Computed values

| crystal | symmetry | experiment | theory | result |
|---|---|---|---|---|
| Sb3S4I | P21/m | - | HSE06 | theoretical smallest valence-to-conduction band separation at the same k-point 1.72 eV |
| Cs2CuMnCl6 | I4/mmm | - | PBE | theoretical smallest valence-to-conduction band separation at the same k-point 0.53 eV |
| MnWN2 | Pbcm | - | HSE06 | theoretical smallest valence-to-conduction band separation at the same k-point 1.48 eV |
| potassium hydroxide | Cmc21 | - | HSE06 | theoretical smallest valence-to-conduction band separation at the same k-point 5.62 eV |
| Ga2TeS2 | I41md | - | HSEsol | theoretical smallest valence-to-conduction band separation at the same k-point 3.11 eV; crystal density 4.36 g/cm^3; formation energy with respect to competing phases -19 meV/atom |
| RbPbF3 | P213 | - | HSE06 | theoretical smallest valence-to-conduction band separation at the same k-point 5.69 eV |
| potassium manganate(VI) | Pnma | - | r2SCAN+U | theoretical smallest valence-to-conduction band separation at the same k-point 0.27 eV |
| NaSr2LaSe4 | Cmmm | - | HSE06 | theoretical smallest valence-to-conduction band separation at the same k-point 3.01 eV |
| Li2PtI6 | R-3 | - | HSE06 | theoretical smallest valence-to-conduction band separation at the same k-point 2.10 eV |
| Cs2SrCaCl6 | Fm-3m | - | HSE06 | theoretical smallest valence-to-conduction band separation at the same k-point 6.61 eV |
| LaHfF7 | P21/m | - | HSE06 | theoretical smallest valence-to-conduction band separation at the same k-point 9.30 eV |
| Tl2AgCuTe2 | P4/nmm | - | HSE06 | theoretical smallest valence-to-conduction band separation at the same k-point 1.26 eV |
| NaLaS2 | R3m | - | HSE06 | theoretical smallest valence-to-conduction band separation at the same k-point 3.64 eV |
| Rb2K2PtH4 | I4/mmm | - | HSE06 | theoretical smallest valence-to-conduction band separation at the same k-point 2.05 eV |
| Ag2InGaS4 | I-4 | - | r2SCANh | theoretical smallest valence-to-conduction band separation at the same k-point 1.84 eV; crystal density 4.77 g/cm^3; formation energy with respect to competing phases 0 meV/atom |
| AlWF6 | P-1 | - | r2SCAN+U | theoretical smallest valence-to-conduction band separation at the same k-point 3.81 eV |
| LaAlF6 | R-3m | - | HSE06 | theoretical smallest valence-to-conduction band separation at the same k-point 8.69 eV; crystal density 5.01 g/cm^3; formation energy with respect to competing phases 54 meV/atom |
| magnesium thioaluminate | Fd-3m | MgAl2S4 (Pnma): optical gap 4.33 eV (at 13 K, by optical absorption, on a single crystal) | HSE06 | theoretical smallest valence-to-conduction band separation at the same k-point 3.55 eV; crystal density 2.61 g/cm^3; formation energy with respect to competing phases 13 meV/atom |
| Na2CrCl4 | C2/c | - | r2SCAN+U+rVV10 | theoretical smallest valence-to-conduction band separation at the same k-point 3.05 eV |
| Ag2HgS2 | C2/m | - | HSE06 | theoretical smallest valence-to-conduction band separation at the same k-point 1.39 eV |
| Cs2CuF6 | I4/mmm | - | HSE06 | theoretical smallest valence-to-conduction band separation at the same k-point 2.27 eV; crystal density 3.95 g/cm^3 |
| Sr2Zn2O(BO3)2 | P-3 | - | HSE06 | theoretical smallest valence-to-conduction band separation at the same k-point 4.44 eV |
| magnesium hafnate | R-3 | - | r2SCAN0 | theoretical smallest valence-to-conduction band separation at the same k-point 7.96 eV; crystal density 7.36 g/cm^3; formation energy with respect to competing phases 69 meV/atom |
| radium iodide | Pnma | - | HSE06 | theoretical smallest valence-to-conduction band separation at the same k-point 4.40 eV |